DFT (r2SCAN) run on rhombohedral SnSb₃ [#166] finished: ρ_calc = 6.51 g/cc, energy relative to competing phases = 9 meV/atom, cohesion energy = 2.72 eV/atom, electronic density of states at the Fermi level N(E_F) = 0.27 per eV per atom
DFT (r2SCAN) run on NbWOsB [Cmc21] finished: compression modulus = 310 GPa
a Pourbaix diagram (r2SCAN, with tabulated energies of ions and oxides) run on cubic ZnIr₂Te₄ [#227] finished: highest atomic fraction in aqueous or gaseous species (excluding O and H atoms) at pH 7 over the potential range −0.7 to 0.7 V = 71 %, volume ratio of oxygen-containing solid products to the parent phase at its least stable potential between −0.7 and 0.7 V at pH 7 = 0.0, maximum Pourbaix decomposition energy at pH 7 from −0.7 to 0.7 V = 0.45 eV/atom
DFT (r2SCAN) run on orthorhombic Na₃CuTe₂ [#72] finished: V/N = 31.0 Å3/atom
DFT (r2SCAN) run on cubic Ti₃Pt₄Sb₄ [#215] finished: V/N = 21.4 Å3/atom
r2SCAN+D4 run on triclinic HfMoO₄(TeO₃) [#2] finished: ρ_calc = 5.08 g/cc, energy relative to competing phases = 19 meV/atom
r2SCAN+rVV10 run on trigonal ZnHfS₃ [#156] finished: formation energy per atom = -1.35 eV/atom
r2SCAN+U fit to orders run on hexagonal CsFeO₂ [#186], transition: Curie finished: Curie–Weiss temperature Θ_CW from exchange parameters fitted to magnetic orderings = -1525 K, spin-wave bandwidth from exchange constants fitted to magnetic orderings = 144 meV